First-principles data

At the r2SCAN meta-GGA level, TaMn4Ru in F-43m (+2% biaxial strain in the (111) plane, other dimensions held) shows a density of states within about 0.2 eV of the Fermi level of 0.912 states/eV per atom, an energy relative to the unstrained cell of 19.67 meV/atom and a mean in-plane stress, positive in tension of 12.34 GPa.
According to PET-MAD-S 1.6 (machine-learned potential), F4 In1 Sc1 in C2/c has a lowest optical phonon at the zone centre (negative if imaginary) of 34.64 cm⁻¹.
According to r2SCAN meta-GGA, C1 N3 Nb2 Ta2 in Pmm2 has an electron-phonon coupling constant λ of 0.379 and an electrons' mean free path at 300 K of 4.671 nm.
According to PET-OMat-S (machine-learned potential), Ba1 Cu4 La1 in P6/mmm has an elastic constant C44 of 17.92 GPa, a Poisson's ratio (Hill average) of 0.349, a longitudinal speed of sound in a polycrystal of 3.341 km/s, a transverse speed of sound in a polycrystal of 1.609 km/s and an elastic Debye temperature of 189.8 K.
At the revTPSS level, Cu7 In1 in Fm-3m shows a formation energy of 0.04 eV/atom.
According to HLE17, As2 Br1 La1 O4 in P4/mmm has an electron effective mass of 0.23 m_e.
According to DFT (PBEsol), Ge2 In1 O7 Y1 in C2 (-2% biaxial strain in the (001) plane) has an energy relative to the unstrained cell of 5.952 meV/atom and a mean in-plane stress, positive in tension of -3.593 GPa.
At the DFT-LDA level, C5 Ti4 W1 in I4/m shows a density of states within about 0.2 eV of the Fermi level of 0.286 states/eV per atom.
According to DFT (PBEsol), Ba1 Ga2 Pd2 Sr1 in P-3m1 has a volume of 24.7 Å³/atom.
According to DFT (PBEsol), SrCaAu2P2 in P-3m1 has a shear modulus (Hill average) of 42.53 GPa, a Young's modulus (Hill average) of 107.5 GPa, an elastic constant C11 of 180.5 GPa, an elastic constant C12 of 75.61 GPa, an elastic constant C13 of 33.74 GPa and an elastic constant C33 of 92.08 GPa.
At the PET-MAD-S 1.6 (machine-learned potential) level, L21 TiRu2Ge (+3.6% shear strain between [110] and [001]) (remark: without LO-TO splitting) shows a highest zone-center phonon of 240 cm-1.
At the DFT-LDA level, Cd1 Se1 Te1 Zn1 in R3m (+1.6% biaxial strain in the (10-10) plane, other dimensions held) shows an energy relative to the unstrained cell of 5.239 meV/atom and a mean in-plane stress, positive in tension of 1.845 GPa.
At the rev-vdW-DF2 level, S2 Te1 in C2 (at 3 GPa) shows a volume of 22.9 Å³/atom.
According to DFT (PBEsol), Ag8 Cu1 Ni1 in Cmmm (+3% biaxial strain in the (001) plane, other dimensions held) has a density of states within about 0.2 eV of the Fermi level of 0.323 states/eV per atom, an energy relative to the unstrained cell of 21.27 meV/atom and a mean in-plane stress, positive in tension of 6.758 GPa.
According to r2SCAN meta-GGA, F1 Te1 Y1 in P4/nmm has a calculated smallest direct gap of 0.692 eV.
According to PET-OMAD-S+D3(BJ) (machine-learned potential), ordered Mg0.4Cd0.6S in R-3m has a volume of 18.2 Å³/atom.
According to DFT (PBEsol), Ca2 Si1 Te4 in I-42m has an electron effective mass of 0.62 m_e.
According to r2SCAN meta-GGA, Ca1 La2 O6 Si1 in R-3 has a formation energy of -3.41 eV/atom.
At the PET-OMat-S (machine-learned potential) level, ordered Sc0.5Al0.5N in P4/mmm (at 1.5 GPa) shows a volume of 10.1 Å³/atom.
At the HSE06 hybrid DFT level, ordered Cd0.25Zn0.75Se in Pmm2 shows a formation energy of -0.84 eV/atom.
According to MACE-MPA-0 (machine-learned potential), Al1 Ca1 Ga2 Mg1 in I-4m2 has a lowest optical phonon at the zone centre (negative if imaginary) of 84.77 cm⁻¹.
According to PBEsol+D3(BJ), As4 Se3 in R-3m (remark: doubtful: it includes the strain energy of another functional's geometry) has a formation energy of -0.06 eV/atom.
At the HSE06 hybrid DFT level, Cs1 I2 in C2/m (+6.75% shear strain between [010] and [100]) shows a lowest optical phonon at the zone centre (negative if imaginary) of 10.40 cm⁻¹.
At the HSE06+D3 level, 3R-MoS2 (-1% uniaxial strain along [1-100]) shows a lowest optical phonon at the zone centre (negative if imaginary) of 301.4 cm⁻¹.
According to PET-MAD-S 1.6+D3(BJ) (machine-learned potential), Cs2 Lu1 S4 Sc1 in P-3m1 has a shear modulus (Hill average) of 28.66 GPa, a Young's modulus (Hill average) of 72.23 GPa, an elastic constant C11 of 88.11 GPa, an elastic constant C12 of 31.97 GPa, an elastic constant C13 of 27.42 GPa and an elastic constant C33 of 102.2 GPa.
At the DFT (PBEsol) level, Ba1 Bi2 O6 in P-31m shows a volume of 17.3 Å³/atom.
At the SevenNet-l3i5+D3(BJ) (machine-learned potential) level, Hf2 S4 Se2 Ti1 in P3m1 shows a shear modulus (Hill average) of 26.92 GPa, a Young's modulus (Hill average) of 66.68 GPa, an elastic constant C11 of 123.9 GPa, an elastic constant C12 of 33.46 GPa, an elastic constant C13 of 15.36 GPa and an elastic constant C33 of 49.91 GPa.
Experimentally, Cs2TiF6 (P-3m1) has a volume of 18.59 Å³/atom (295 K, diffraction). At the DFT (PBEsol) level, Cs2TiF6 in P-3m1 shows a volume of 18.3 Å³/atom.
At the r2SCAN meta-GGA level, Br5 Cl1 In1 Sr2 Tl1 in P1 (remark: without LO-TO splitting) shows a highest zone-center phonon of 209 cm-1.
According to r2SCAN meta-GGA, Al4 As2 P1 Sb1 in R3m (remark: without LO-TO splitting) has a highest zone-center phonon of 439 cm-1.
According to HISS+SOC, Ge1 S1 Sb2 Te3 in R3m (remark: doubtful: the gap is so narrow that the bands may be crossed or inverted) has a calculated smallest direct gap of 0.132 eV.
At the r2SCAN meta-GGA level, Cd1 Pb2 S4 Sn1 in Pmm2 shows a lattice constant a of 4.074 Å, a lattice constant b of 5.854 Å, a lattice constant c of 8.232 Å, a density of 6.545 g/cm³ and a mean distance to the nearest neighbour of 2.822 Å.